Simulation summary

In the lab, unstrained GeO2 (rutile, P42/mnm) shows a band gap of 4.68 eV. Within HSE06@PBE, tetragonal germanium(IV) oxide (biaxially strained by +0.5% in the (001) plane) is found to have a calculated E_gap of 2.92 eV.
MgNi2In [Fm-3m] (in the unit cell of MgAg2In) was studied in DFT (r2SCAN), where its calculated E_gap equals 0.00 eV.
Ta3NbC4 [P2/m] was studied in DFT-PBE, where its calculated E_gap equals 0.00 eV.
Hf2ZrNbO8 [Pmm2] (ε_biax = +2% in the (001) plane, all other strains zero) was studied in DFT-PBEsol, where its calculated E_gap equals 0.00 eV.
TaNbMn2Ru4 [R-3m] (-2% biaxial strain in the (0001) plane) was studied in DFT-PBE, where its calculated E_gap equals 0.00 eV.
As measured, unstrained Mo2N (phase not stated) has a band gap of 0 eV (a metal, no gap). Within DFT-PBEsol, Mo2N [R-3m] (-0.75% uniaxial strain along [0001]) is found to have a calculated E_gap of 0.00 eV.
ScGaN2 [P3m1] was studied in HSEsol, where its calculated E_gap equals 3.42 eV.
ThPb2 [P4/nmm] was studied in DFT (r2SCAN), where its calculated E_gap equals 0.00 eV.
Measurements on unstrained PbSe (cubic, Fm-3m) find a band gap of 0.27 eV (300 K). Within revTPSS, rock-salt PbSe [Fm-3m] (+1% biaxial strain in the (001) plane) is found to have a calculated E_gap of 0.42 eV.
As measured, Si3N4 (amorphous) has a band gap of 5.0 eV (298 K). beta-trisilicon tetranitride [P63/m] (P63 before optimization) was studied in HSE06@PBE, where its calculated E_gap equals 5.68 eV.
Within B3LYP, spinel MgIn2O4 [Fd-3m] is found to have a calculated E_gap of 3.91 eV.
Within rev-vdW-DF2, Ni3Sb2PCl [C2] ([001] axis strained uniaxially by -3%) is found to have a calculated E_gap of 0.00 eV.
When unstrained PtS2 (P-3m1) is measured, the band gap is 0.95 eV (layer-type structure). Within LDA (VWN), PtS2 (platinum disulphide) [P-3m1] (biaxially strained by +1% in the (0001) plane) is found to have a calculated E_gap of 0.00 eV.
As measured, unstrained In3GaAs4 (alloy, F-43m) has a band gap of 0.57 eV (13 K, photoluminescence). Within DFT (r2SCAN), In3GaAs4 [R3m] (in the unit cell of In3GaSb4) is found to have a calculated E_gap of 0.00 eV.
Within DFT-PBEsol, a 2D sheet of GeSb2STe3 (uniaxial strain ε_xx = +0.8%, x ∥ shortest lattice vector) is found to have a calculated E_gap of 0.15 eV.
In the lab, Sc2O3 (Ia-3) shows a band gap of 5.7 eV. Sc2O3 [R-3] was studied in DFT-PBEsol, where its calculated E_gap equals 4.14 eV.